Be4TeSe3 (space group Amm2) by r2SCAN+D3(BJ) => atomic volume 19.0 A^3/atom
TiNb2CN2 (space group Amm2) by PBEsol => atomic volume 10.5 A^3/atom
NbRuSi (space group P-6m2), (10-10) in-plane biaxial strain of +3% by PBEsol => atomic volume 15.1 A^3/atom
SrCaIr4Ge4 (space group Cmmm) by LDA => atomic volume 17.7 A^3/atom
Hf2TaNbC4 (space group I4/mmm) by r2SCAN => atomic volume 11.8 A^3/atom
TiNb4 (space group R-3m) by BLYP => atomic volume 18.6 A^3/atom
AgAl4 (space group C2/m) by vdW-DF-cx => atomic volume 16.6 A^3/atom
RbCeS2 (space group R-3m), ε_[1-100] = +2.4%, uniaxial by r2SCAN => atomic volume 30.5 A^3/atom; vs measured: unstrained RbCeS2 (R-3m): volume = 29.77 Å³/atom (293 K, diffraction)
calcium tellurate (space group P2/c) by PET-OMat-S (machine-learned potential) => atomic volume 13.7 A^3/atom; vs measured: CaTeO4 (Pna21): volume = 16.87 Å³/atom (293 K, diffraction)
CsCl-type RhIn, (110) in-plane biaxial strain of +1.6% by SCAN => atomic volume 16.5 A^3/atom; vs measured: unstrained RhIn (Pm-3m): volume = 16.32 Å³/atom (diffraction)
Hg2SnGeAs4 (space group I-42m) by r2SCAN => atomic volume 27.0 A^3/atom
HgZn3S2Se2 (space group Pm) by PBEsol => atomic volume 22.2 A^3/atom
AgCuAl2 (space group R3m) by revTPSS => atomic volume 14.7 A^3/atom
MgGa2TeSe3 (space group P1) by r2SCAN => atomic volume 27.4 A^3/atom
MgHgPb2As3P (space group P1) by HSE06 => atomic volume 28.8 A^3/atom
Ga2S2Te (space group I41md), (110) in-plane biaxial strain of +1.5% by MS0 => atomic volume 26.8 A^3/atom
Fr2NbSeCl5 (space group I4mm) by r2SCAN+D3(BJ)-ATM => atomic volume 32.4 A^3/atom
ditantalum silicide (space group I4/mcm), ε_[100] = -1.2%, uniaxial by rSCAN => atomic volume 16.0 A^3/atom
LaScSe3 (space group Pnma) by PET-OMat-S+D3(BJ) (machine-learned potential) => atomic volume 25.0 A^3/atom
CdI2-type hafnium disulphide, (0001) in-plane biaxial strain of +1% by rev-vdW-DF2 => atomic volume 22.6 A^3/atom
barium tritelluride (space group C2/m) by r2SCAN+D3(BJ) => atomic volume 36.9 A^3/atom
Sc2ZrPd3 (space group Immm) by PBEsol => atomic volume 18.3 A^3/atom
GeSi3O8 (space group Cmmm) by PET-OMAD-S (machine-learned potential) => atomic volume 8.2 A^3/atom
AgAlSeTe (space group Cc) by PBEsol => atomic volume 26.8 A^3/atom